DFT results

## nickel monosilicide (Pmmn, No. 59)
PW91 results
remark: doubtful: it includes the strain energy of another functional's geometry
formation energy: -0.43 eV/atom
experimental value: NiSi (Pnma): formation enthalpy = -86.3 kJ/mol

## WVS4 (C2/m), sheet, 1 layer
optB88-vdW results
E_vac − EF: 5.95 eV

## Al1 B1 N2 (R3m, No. 160)
SevenNet-0 (machine-learned potential) results
formation energy: -1.02 eV/atom

## ordered InP0.5As0.5(11-20) surface (R3m, No. 160), slab thickness = 10.6 Å
PBEsol results
nearest-neighbor distance averaged over all atoms: 2.563 Å
vertical distance between the film's topmost and bottommost nuclei: 9.159 Å
minimum distance between any two atoms: 2.506 Å